DFT results

When orthorhombic Ba2Ge2H (space group Pmmn) is calculated with r2SCAN+rVV10, the largest atomic moment is 0.04 μB, the magnetisation is 0.03 T and the size of the spin polarisation at Fermi level is 15 %.
We ran r2SCAN+rVV10 on trigonal Ba2PtSr (space group P3m1) and found that its formation energy is -0.5 eV/atom.
In the lab, Pd3Ti (Pm-3m) shows a volume of 13.94 Å³/atom (diffraction). We ran r2SCAN+rVV10 on L12 Pd3Ti (space group Pm-3m) and found that its volume is 15 Å³/atom.
When tetragonal Ag2AlInTe4 (space group I-4) is calculated with HSE06, the calculated band gap is 1.5 eV.
We ran HSE06 on orthorhombic BrO3Re (space group Pmn2_1) and found that its calculated least direct gap is 2.09 eV.
We ran VASP (RPBE) on Os3Cu/Os(0001) at +2% strain, 400 °C, 100 Pa and found that its lowest exchange energy with the second layer is 1.06 eV, its barrier of O + H is 1.68 eV, its barrier of OH + H is 1.25 eV and its log10 of the cleaning time in seconds is 4.36.
When the Y-doped Al Σ5(310) grain boundary is calculated with PBE, the boundary energy is -0.417 J/m², the work of separation is 2.06 J/m², the segregation energy is -1.41 eV per solute and the segregation energy of the least bound solute is -1.41 eV.
We ran the study of doping limits (r2SCAN, against HSE06's band edges) on cubic Ge2K2O3 (space group I2_13) and found that its p-type doping limit above the valence-band top is -0.99 eV and its n-type doping limit below the conduction-band bottom is 0.87 eV.
When GaAs, doped with 10^18.5 cm⁻³ Be, grown at 850 °C with anion share 0.5 is calculated with HSE (33% exact exchange) defect energies with PBEsol corrections in mass action, the log10 of the holes per cm³ is 18.50.
When the (001) face of tetragonal AlPPt5 (space group P4/mmm) (another cut of the same face) is calculated with r²SCAN, the surface energy is 1.5 J/m2.
When the (0001) face of rhombohedral Ag2BaGe4Th3 (space group R-3m) is calculated with r²SCAN, the surface energy is 0.8 J/m2.
We ran VASP (PBE, rigid bands) on H|Ge1Si1Ge3|H at −1.5% strain with 15×10¹² electrons per cm² and found that its Stark shift of the gap is -111 meV.
We ran r2SCAN+rVV10 on tetragonal Ca4HNaO4 (space group I4/m) and found that its net magnetic moment is 0.0 μB/atom.
When the (001) face of tetragonal Al2Mg9Pt4Rh6 (space group I4/mmm) is calculated with RPBE, the adsorption energy of H by RPBE is -0.13 eV, the adsorption energy of CO by RPBE is -0.26 eV and the adsorption energy of H less that of CO by RPBE is 0.13 eV.
When hexagonal B2P4W (space group P6_3mc) is calculated with HSE06 with spin-orbit coupling, the excess of the least direct gap over the band gap by HSE06 with spin-orbit coupling is 0.32 eV and the narrowing of HSE06's band gap by spin-orbit coupling is 0.27 eV.
When Pt4PbP6 (space group C2/c) is calculated with r²SCAN, the density is 10.30 g/cm³, the energy above competing phases is 0 meV/atom, the cohesive energy is 4.87 eV/atom and the states at Fermi level is 0.03 per eV per atom.